First-principles data

orthorhombic beryllium mercury zinc sulfide (BeHgZnS3) (space group Imm2) | HSE06 hybrid DFT | lowest optical phonon frequency at Γ (imaginary shown as negative): 41.23 cm-1
tetragonal cadmium indium sulfide (space group P-42m) | N12 | lowest optical phonon frequency at Γ (imaginary shown as negative): 53.27 cm-1 | ε∞ (isotropic average): 5.457 | polarization-averaged long-wavelength refractive index: 2.336 [measured: CdIn2S4 (Fd-3m): refractive index = 2.55; CdIn2S4 (Fd-3m): electronic permittivity = 6.5]